Mg4SiGe in R-3m, +1.6% biaxial strain in the (0001) plane, other dimensions held | GGA-PBE (remark: doubtful: the gap is so narrow that the bands may be crossed or inverted) | calculated lowest direct band-gap energy E_dir: 0.734 eV
NaGeI3 in R3m | GW (G₀W₀@PBE) | calculated lowest direct band-gap energy E_dir: 1.788 eV
β-GaSe in P63/mmc | HSE | calculated lowest direct band-gap energy E_dir: 1.751 eV [observed: smallest direct gap 1.97 eV (powder, diffuse reflectance)]
ordered Zr0.8Hf0.2O2 in Immm, under an applied pressure of 3 GPa | LAK | calculated lowest direct band-gap energy E_dir: 4.189 eV
wurtzite CdS in P63mc | GGA-PBE | calculated lowest direct band-gap energy E_dir: 1.106 eV [observed: band gap 2.5 eV]
TiSiC2 in P3m1 | GGA-PBE | calculated lowest direct band-gap energy E_dir: 0.881 eV
Be2C in Fm-3m, ε_biax = +1.6% in the (110) plane | GW (G₀W₀@LDA) | calculated lowest direct band-gap energy E_dir: 5.058 eV
CsGaS2-mC16, -0.5% uniaxial deformation along [010] | mBJ | calculated lowest direct band-gap energy E_dir: 4.483 eV
LiI in P6_3mc, ε_biax = -0.75% in the (0001) plane | GGA-PBEsol | calculated lowest direct band-gap energy E_dir: 4.343 eV [observed: LiI (P63mc): optical gap 6.12 eV (film, exciton spectrum)]
demicheleite-(Cl) (BiSCl) in Pnma, +1% biaxial strain in the (001) plane, other dimensions held | PBE0@PBE | calculated lowest direct band-gap energy E_dir: 3.274 eV [observed: unstrained BiSCl (Pnma): band gap 1.89 eV (experimental value quoted from Springer Materials)]
ordered Cs0.5Na0.5Cl0.5I0.5 in R3m | GGA-PBE | calculated lowest direct band-gap energy E_dir: 3.512 eV
Cs2LiInCl6 in R-3m, ε_biax = +0.8% in the (0001) plane | HSE06@PBE | calculated lowest direct band-gap energy E_dir: 4.725 eV
InGa2N3 in R3 | mBJ | calculated lowest direct band-gap energy E_dir: 1.816 eV
3R-WS2 in R3m, under an applied pressure of 3 GPa | GFN1-xTB (tight binding) | calculated lowest direct band-gap energy E_dir: 2.038 eV [observed: WS2 (3R, R3m) at ambient pressure: smallest direct gap 2.06 eV (77 K, A exciton transition energy, exciton binding not added)]
InGa2AlP4 in Pm, -2% uniaxial strain along [001] | DFT-LDA | calculated lowest direct band-gap energy E_dir: 1.096 eV
ordered Ge1.5Si1.5N4 in R3, ε_biax = +0.75% in the (0001) plane | PBE0@PBE | calculated lowest direct band-gap energy E_dir: 4.958 eV
ScInO3 in R-3c | SCAN | calculated lowest direct band-gap energy E_dir: 2.480 eV
LiPbLaHf3O9 in P3m1 | HSE06@PBE | calculated lowest direct band-gap energy E_dir: 6.070 eV
zinc-blende CdTe in F-43m | HSE | calculated lowest direct band-gap energy E_dir: 1.460 eV [observed: band gap 1.5 eV (zinc blende)]
ordered PbZr0.5Hf0.5O3 in R3m | r²SCAN | calculated lowest direct band-gap energy E_dir: 3.502 eV
RbCuH2O2 in C2 | PBEsol+D3 | calculated lowest direct band-gap energy E_dir: 2.393 eV
spinel MgLu2Se4 | PBE0 | calculated lowest direct band-gap energy E_dir: 3.063 eV
HCl phase III | HSE06@PBE | calculated lowest direct band-gap energy E_dir: 7.245 eV
ordered Cd0.5Zn0.5Te in P-4m2 | GW (G₀W₀@PBE) | calculated lowest direct band-gap energy E_dir: 1.387 eV
wurtzite Si0.5Ge0.5 in P6_3mc, ε_biax = +2% in the (0001) plane | GW (G₀W₀@PBE) | calculated lowest direct band-gap energy E_dir: 0.702 eV
GeSi2O6 in C2 | rev-vdW-DF2 | calculated lowest direct band-gap energy E_dir: 4.891 eV
Cs2AuInBr6 in Fm-3m, under an applied pressure of 2 GPa | B3LYP (remark: doubtful: the k-mesh, or the interpolation on it, may be too coarse) | calculated lowest direct band-gap energy E_dir: 0.644 eV
ordered Sn0.0625Ge0.0625Si0.875 in P-42m | mBJ | calculated lowest direct band-gap energy E_dir: 0.962 eV
ordered Mg0.375Zn0.625O in P3m1, [11-20], [0001] shear strain component = +4.5% | GGA-PBEsol | calculated lowest direct band-gap energy E_dir: 1.259 eV
ordered Ga2.5Al0.5NP2 in Cm, -2% uniaxial deformation along [010] | HSE06@PBE | calculated lowest direct band-gap energy E_dir: 0.969 eV
2H delafossite CuAlO2, -4.5% uniaxial deformation along [0001] | GLLB-SC | calculated lowest direct band-gap energy E_dir: 4.616 eV
Rb4HgP2 in R-3m | rev-vdW-DF2 | calculated lowest direct band-gap energy E_dir: 0.781 eV